PBEsol+D3(BJ) predicts that ZnIn2SnN4 in I-4 has a calculated E<sub>gap</sub> of 0.00 eV.

HLE17 gives cubic BiAgCs<sub>2</sub>Br<sub>6</sub> in Fm-3m a calculated E<sub>gap</sub> of 2.37 eV. When it is measured, the band gap is 1.9 eV (double perovskite).

HSE gives orthorhombic Bi<sub>3</sub>Ca<sub>2</sub> in Immm a calculated E<sub>gap</sub> of 0.00 eV.

SCAN gives Hf2Mo in P4/mmm a calculated E<sub>gap</sub> of 0.00 eV.

HSE gives LiCuInAlTe4 in I-4 a calculated E<sub>gap</sub> of 2.15 eV.

LDA (VWN) predicts that Al5P2AsN2 in I-4m2 has a calculated E<sub>gap</sub> of 1.07 eV.

mTASK gives orthorhombic CuCa<sub>2</sub>O<sub>3</sub> in Immm (uniaxial strain ∥ [100]: -3%) a calculated E<sub>gap</sub> of 0.00 eV. When unstrained CuCa2O3 (Immm) is measured, the band gap is 1.7 eV (electron spectroscopy).

r²SCAN gives tetragonal Ni<sub>4</sub>Pd<sub>3</sub>Co in P4/mmm a calculated E<sub>gap</sub> of 0.00 eV.

PBEsol+SOC predicts that cubic AuMoNbTa in F-43m has a calculated E<sub>gap</sub> of 0.00 eV.

LDA predicts that orthorhombic Ga<sub>5</sub>As<sub>3</sub>Se<sub>3</sub> in Pmm2 (cell parameters taken from Ga<sub>5</sub>P<sub>3</sub>Se<sub>3</sub>) has a calculated E<sub>gap</sub> of 0.52 eV. Experimentally, unstrained Ga2.5As1.5Se1.5 (alloy, sphalerite, F-43m) has a band gap of 1.6 eV (conductivity and Hall vs temperature).

r2SCAN+SOC predicts that monoclinic AlBiTe<sub>3</sub> in P2<sub>1</sub>/m has a calculated E<sub>gap</sub> of 0.26 eV.

HISS+SOC predicts that TlGa4AlSb6 in P3m1 (remark: doubtful: so small a gap may close between the k-points) has a calculated E<sub>gap</sub> of 0.05 eV.

PBE0 predicts that tetragonal BiBa<sub>2</sub>Cs<sub>2</sub>Sb in P-4m2 has a calculated E<sub>gap</sub> of 1.78 eV.

HSE predicts that trigonal Ru<sub>2</sub>SrO<sub>6</sub> in P-31m (biaxial ε<sub>∥</sub> = -4.5%, (0001) plane) has a calculated E<sub>gap</sub> of 0.28 eV. Experiment gives unstrained Ru2SrO6 (P-31m) a band gap of 0.4 eV (single crystal, 10 K, Ru L3 RIXS).

HSE12 gives orthorhombic Al<sub>2</sub>SrS<sub>2</sub>Se<sub>2</sub> in Cccm (cell parameters taken from SrGa<sub>2</sub>S<sub>2</sub>Se<sub>2</sub>) a calculated E<sub>gap</sub> of 4.60 eV.

HISS gives B-Ta<sub>2</sub>O<sub>5</sub> (under biaxial strain of -1.5% in the (001) plane, other dimensions fixed) a calculated E<sub>gap</sub> of 5.62 eV. Experimentally, unstrained Ta2O5 (phase not stated) has a band gap of 3.9 eV.